DFT results

With r²SCAN, we obtain for monoclinic CuCdAlS3 [Cm, no. 8] a calculated lowest direct band-gap energy E_dir of 1.093 eV. Calculations on a (010) slab of orthorhombic BeZn2S3 [Imm2, no. 44] (film thickness 16.5 Å) with HSE06 yield a calculated lowest direct band-gap energy E_dir of 4.030 eV. Calculations on a (010) slab of monoclinic InGaS2 [C2/c, no. 15] (film thickness 11.9 Å) with r²SCAN yield a calculated lowest direct band-gap energy E_dir of 0.600 eV. As measured, bulk PbHfO3 (perovskite, Pbam) has a band gap of 3.4 eV (optical measurement). With HSE06, we obtain for a (010) slab of monoclinic lead hafnate (PbHfO3) [P2_1/m, no. 11] (film thickness 8.6 Å) a calculated lowest direct band-gap energy E_dir of 4.005 eV. With PBEsol, we obtain for the (100) surface of KNaMoO2F4 [P4/nmm] (12.0 Å film) (remark: doubtful: the cells may differ in a second way, such as a distortion that only some of them made, so their differences needn't come from the stated change) a calculated lowest direct band-gap energy E_dir of 2.979 eV. Calculations on a sheet of ThOI2 [R3m] (2 layers) with LDA yield a calculated lowest direct band-gap energy E_dir of 1.423 eV. With HSE06, we obtain for orthorhombic BeZnS2 [Pna2_1, no. 33] a calculated lowest direct band-gap energy E_dir of 4.700 eV. Calculations on the (001) surface of Mg3SSe2 [Immm] (11.4 Å film) with PBEsol yield a calculated lowest direct band-gap energy E_dir of 1.244 eV. With HISS+SOC, we obtain for a (110) slab of triclinic La3AuS6 [P-1, no. 2] (film thickness 7.1 Å) a calculated lowest direct band-gap energy E_dir of 2.170 eV. Calculations on a (001) slab of monoclinic Bi3GaO6 [P2_1/c, no. 14] (film thickness 12.2 Å) with HISS+SOC yield a calculated lowest direct band-gap energy E_dir of 3.287 eV. Calculations on monoclinic MgCd5Te6 [Cm, no. 8] with HSE06 yield a calculated lowest direct band-gap energy E_dir of 1.772 eV. With HSE06, we obtain for a (111) slab of cubic Rb2ZrBr6 [Fm-3m, no. 225] (film thickness 18.4 Å) a calculated lowest direct band-gap energy E_dir of 3.997 eV. Calculations on a (001) slab of orthorhombic SnGe3 [Cmcm, no. 63] (8.3 Å thick hydrogen-passivated film) with PBEsol yield a calculated lowest direct band-gap energy E_dir of 1.052 eV. Calculations on a (11-20) slab of trigonal Na2Nb2Se3S [P3m1, no. 156] (film thickness 5.2 Å) with HSE06 yield a calculated lowest direct band-gap energy E_dir of 0.720 eV. With PBEsol, we obtain for a (100) slab of tetragonal CsLiCdTe2 [I-4m2, no. 119] (film thickness 9.2 Å) a calculated lowest direct band-gap energy E_dir of 1.890 eV. Calculations on monoclinic Ge4SeTe3 [P2/c, no. 13] with r²SCAN yield a calculated lowest direct band-gap energy E_dir of 0.486 eV. With HSE06, we obtain for a (010) slab of monoclinic MgAl2GeO6 [C2/c, no. 15] (film thickness 10.2 Å) a calculated lowest direct band-gap energy E_dir of 3.795 eV. With PBEsol, we obtain for a (10-11) slab of trigonal SrOs2O6 [P-31m, no. 162] (film thickness 6.8 Å) (remark: doubtful: the gap is so narrow that the bands may be crossed or inverted) a calculated lowest direct band-gap energy E_dir of 0.097 eV. With HSE12, we obtain for a (101) slab of tetragonal Ca3Ga2O6 [I4/mmm, no. 139] (film thickness 7.4 Å) a calculated lowest direct band-gap energy E_dir of 4.195 eV. Calculations on a (100) slab of tetragonal BaMgPF [P4/nmm, no. 129] (film thickness 8.6 Å) with r2SCAN+D4+SOC yield a calculated lowest direct band-gap energy E_dir of 1.945 eV. With r²SCAN, we obtain for a (010) slab of orthorhombic KAuSe [Cmcm, no. 63] (film thickness 8.1 Å) a calculated lowest direct band-gap energy E_dir of 2.447 eV. Calculations on a (100) slab of tetragonal CsRbOsO4 [I-4, no. 82] (film thickness 13.2 Å) with HSEsol+SOC yield a calculated lowest direct band-gap energy E_dir of 2.353 eV. With HSE06, we obtain for a (110) slab of cubic Fr2Se [Fm-3m, no. 225] (film thickness 6.0 Å) a calculated lowest direct band-gap energy E_dir of 1.929 eV. With HSE12s, we obtain for hexagonal Cd3S2Se [P6_3mc, no. 186] a calculated lowest direct band-gap energy E_dir of 1.859 eV.